Calculated properties

With PBE, we obtain for NaBiS2 [R-3m, #166] (no spin) an average volume per atom of 24.5 Å^3/atom.
Calculations on RbFeSi2O6 [Fdd2, #43] with PBE yield a density ρ of 2.81 g cm⁻³, a formation energy ΔEcp relative to the most competing phases of 33 meV atom⁻¹ and an atomisation energy per atom of 5.61 eV atom⁻¹.
Calculations on FeIr(BO3)2 [R-3, #148] with r²SCAN+U yield a largest atom-resolved magnetic moment of 4.02 Bohr magnetons, a μ_0M_s of 0.00 T and an energy by which FM order is favored over the best competing order of -4 meV per magnetic atom.
Calculations on β-Ag2MoO4 with the RPA on the volume (on PBEsol's orbitals) yield a volume in the random-phase approximation of 14.59 Å^3/atom. Experimentally, it has a volume of 14.45 Å³/atom (298 K, diffraction).